We ran PBE on monoclinic CoPdSi₂ (P2₁/m) (+0.75% uniaxial strain parallel to [100]) and found that its atomic volume is 13 Å^3/atom.
We ran LDA on orthorhombic InN₇Sc₆ (Immm) (shear strain of +2.25% between the [100] and [001] directions) and found that its strain-induced change in total energy is 2.557 meV per atom and its τ is 3.265 GPa.
When cubic CdO₈Rh₄Zn (F-43m) is calculated with MACE-MPA-0 (machine-learned potential), the lowest q = 0 optical phonon frequency ν_opt (minus sign if imaginary) is 118.5 1/cm.
We ran SevenNet-l3i5 (machine-learned potential) on rhombohedral F₆LiPt (R-3) and found that its formation energy is -1.7 eV per atom.
We ran PBE on ZrHfO4 (P-4m2) (at 3 GPa) and found that its electron effective mass is 0.86 m₀.
We ran r2SCAN on rhombohedral AgNO₃ (R-3c) and found that its atomic volume is 13 Å^3/atom. As measured, AgNO3 (Pbca) has a volume of 12.97 Å³/atom (diffraction).
When orthorhombic MoSe₈W₃ (Imm2) (+1.6% biaxial strain parallel to (010)) is calculated with GFN1-xTB (tight binding), the strain-induced change in total energy is 5.626 meV per atom and the avg. in-plane stress (+ = tension) is 2.879 GPa.
When trigonal HfS₂Se₂Zr (P3m1) (under biaxial strain of +2.4% in the (0001) plane, other dimensions fixed) is calculated with GLLB-SC, the harmonic average of the effective mass of holes over crystal directions is 0.681 m₀.
When monoclinic Ge₂PbSe₄Sn (Pm) (+0.75% biaxial strain parallel to (001)) is calculated with LDA, the electron effective mass is 0.25 m₀.
We ran PBEsol on orthorhombic InO₄V (Cmmm) and found that its formation energy is -1.9 eV per atom.
When ZrTaSi2 (Pmmm) is calculated with r2SCAN, the DOS within ~0.2 eV of E_F is 0.473 states/eV per atom and the average band velocity magnitude at E_F is 6.229 10⁵ m/s.
When rhombohedral C₂Pb₂Si (R3m) is calculated with PBEsol, the formation energy is 1.3 eV per atom.
We ran PBE on monoclinic Al₄GaSb₅ (Cm) (-2.4% biaxial strain parallel to (100)) and found that its lattice parameter along the a axis is 14.63 angstrom, its lattice parameter b is 4.305 angstrom, its c-axis length is 10.53 angstrom, its theoretical density is 4.466 g/cm3, its average nearest-neighbor distance is 2.655 angstrom and its shortest Sb–X distance (X in the first shell) is 2.650 angstrom.
We ran PBE+U on AgCoFeF6 (P42nm) and found that its net magnetic moment μ is 0.2 μB/atom.
When Ta2O5 (Cmmm) is calculated with PBE, the maximum first-shell bond length around oxygen is 2.224 angstrom.
When Al3InN4 (Amm2) (Ima2 order) is calculated with SCAN (remark: doubtful: it includes the strain energy of another functional's geometry), the formation energy is -1.2 eV per atom.
We ran GW (G0W0@PBE) on zinc-blende BN (+3% biaxial strain parallel to (111)) and found that its calculated band gap is 5.9 eV. When unstrained BN (cubic, F-43m) is measured, the band gap is 6.0 eV (uncertainty 0.5 eV, X-ray emission spectra).
We ran EAM (force field) on L10 NiFe (P4/mmm) (+2% uniaxial strain along [001]) and found that its lowest q = 0 optical phonon frequency ν_opt (minus sign if imaginary) is 189.9 1/cm.
We ran PBE on an atomically thin sheet of InScSe₃ and found that its calculated direct gap E_g,dir is 0.653 eV.
When monoclinic Hf₃N₆Ti₂W (Pm) is calculated with PBEsol, the mean distance d_avg of the 6 nearest atoms from the W site is 2.192 angstrom.
We ran PBEsol on cubic ReW₃ (Pm-3n) and found that its DOS within ~0.2 eV of E_F is 0.842 states/eV per atom.
We ran rev-vdW-DF2 on hexagonal MoSeTe (P6₃mc) (+1.5% biaxial strain parallel to (0001)) and found that its atomic volume is 23 Å^3/atom.
When hexagonal GaInS₂ (P-6m2) (in the InGaSe₂ lattice) is calculated with PBE+D3(BJ), the harmonic average of the effective mass of holes over crystal directions is 0.662 m₀.
When wurtzite AlN (in the GaN lattice) is calculated with r2SCAN (remark: without LO-TO splitting), the ω_max(Γ) is 673 1/cm. As measured, AlN (F-43m) has a highest zone-centre phonon of 646 cm⁻¹ (film, infrared spectroscopic ellipsometry).
When ScGe2SbTe5 (P3m1) is calculated with rev-vdW-DF2, the electron effective mass is 0.26 m₀.
We ran GLLB-SC on trigonal Ge₂SbScSe₅ (P3m1) and found that its calculated direct gap E_g,dir is 1.109 eV.
We ran WC on cubic Nb₃Ta (Fm-3m) and found that its atomic volume is 18 Å^3/atom.
When trigonal N₃Nb₂Zr (P-3m1) (pressure: 4 GPa) is calculated with PBEsol, the DOS within ~0.2 eV of E_F is 0.397 states/eV per atom.
We ran PBEsol+U on Sr2TiMoO6 (I4/m) and found that its DOS within ~0.2 eV of E_F is 0.246 states/eV per atom, its spin polarization P close to the Fermi level is 92.87 % and its largest local magnetic moment (spin contribution) is 1.326 μB.
When Al2SbAs (P-4m2) is calculated with PBEsol, the electron effective mass is 0.13 m₀.
We ran PBE0 on Al2PAs (R3m) and found that its calculated band gap is 2.8 eV.
When 4H-Au (P6₃/mmc) (-1.5% uniaxial strain parallel to [0001]) is calculated with PBEsol, the average band velocity magnitude at E_F is 12.86 10⁵ m/s, the strain-induced change in total energy is 0.839 meV per atom and the σ (uniaxial, tension positive) is -0.994 GPa.